DFT results

crystal  symmetry  system  experiment  method  remark  result
Al4TeSeS2  P3m1  -  -  PBE+D3(BJ)  doubtful  mean electronic relative permittivity 6.929
zinc-blende cadmium sulphide  -  ε_biax = +2% in the (001) plane  unstrained CdS (hawleyite, F-43m): refractive index 2.5 (at 589 nm); unstrained CdS (zincblende, F-43m): electronic permittivity 5.27  GGA-PBE  doubtful  mean electronic relative permittivity 6.292; long-wavelength refractive index (mean over directions) 2.508
zinc-blende ZnTe  -  (001)-plane biaxial strain: +3%, cell clamped out of plane  unstrained ZnTe (F-43m): electronic permittivity 7.28  PBE+D3(BJ)  doubtful  mean electronic relative permittivity 9.161
TiSiO4 (titanium orthosilicate)  Cmmm  cell parameters taken from SnSiO4  -  DFT-LDA  doubtful  mean electronic relative permittivity 5.966; long-wavelength refractive index (mean over directions) 2.442
InAlN2  P3m1  -  -  GGA-PBE  doubtful  mean electronic relative permittivity 6.094; long-wavelength refractive index (mean over directions) 2.469